DFT results

When GdTiMoN<sub>4</sub> (space group C2/m, monoclinic) is calculated with r²SCAN, the formation energy is -1.26 eV per atom.
We ran r²SCAN on ScFeInAl<sub>4</sub> (space group P4/mmm, tetragonal) and found that its density is 4.46 g/cm³, its energy above competing phases is 38 meV/atom, its cohesive energy is 3.97 eV/atom and its states at Fermi level is 0.25 per eV per atom.
When KCoO<sub>2</sub> (space group I-42d, tetragonal) is calculated with r²SCAN+U+rVV10, the density is 3.73 g/cm³. As measured, KCoO2 (tetragonal, P4/nmm) has a density of 3.65 g/cm³ (powder, directly measured, not X-ray density).
When Fr2Ta3O5Cl7 (space group Amm2) (no spin) is calculated with rev-vdW-DF2, the volume is 24.1 Å³ per atom.
When Li<sub>4</sub>CrMn<sub>2</sub>P<sub>3</sub> (space group P4/nmm, tetragonal) is calculated with r²SCAN, the density is 3.13 g/cm³, the energy above competing phases is 58 meV/atom, the cohesive energy is 3.29 eV/atom and the states at Fermi level is 0.23 per eV per atom.
We ran r²SCAN+U on Li2NiMnO4 (space group P2/m) and found that its computed least direct gap is 1.33 eV.
We ran r²SCAN+rVV10 on Li<sub>2</sub>SnSiS<sub>4</sub> (space group Cm, monoclinic) and found that its volume is 20.5 Å³ per atom.
When CsPbScSe<sub>3</sub> (space group Cmcm, orthorhombic) is calculated with r²SCAN+rVV10, the density is 4.98 g/cm³, the energy above competing phases is 112 meV/atom and the cohesive energy is 4.06 eV/atom.
When LuBiCd<sub>2</sub>O<sub>6</sub> (space group R-3, rhombohedral) is calculated with r²SCAN+rVV10, the density is 8.69 g/cm³, the energy above competing phases is 9 meV/atom and the cohesive energy is 4.56 eV/atom.
When Cd(OH)Cl·4H<sub>2</sub>O (space group P1, triclinic) (compare: mixture) is calculated with RPBE, the volume in RPBE is 13.45 Å³ per atom and the formation energy in RPBE is -0.937 eV per atom.
When Fe<sub>2</sub>Cr<sub>3</sub>S<sub>6</sub> (space group P31m, trigonal) is calculated with GGA-PBE, the magnetic moment is 0.18 μB per atom.
When Ba2MnSbO6 (space group I4/mmm) is calculated with HSE, the computed band gap is 1.70 eV.
When As3O3Br3 (space group P-31m) is calculated with a learned potential, the height above the crystal of the lowest other structure that a search finds, as a learned potential alone relaxes both is -72 meV per atom.
When Rb2MoSCl4 (space group C2/m) is calculated with r²SCAN+U+rVV10, the formation energy is -1.56 eV per atom.
When TmMn6GaSn5 (space group P-6m2) is calculated with r²SCAN, the density is 7.99 g/cm³, the energy above competing phases is 5 meV/atom and the states at Fermi level is 0.61 per eV per atom.
We ran r²SCAN on RbNbO<sub>3</sub> (space group Cmcm, orthorhombic) and found that its volume is 24.6 Å³ per atom. In experiments on RbNbO3 (P-1), the volume is 17.24 Å³/atom (diffraction).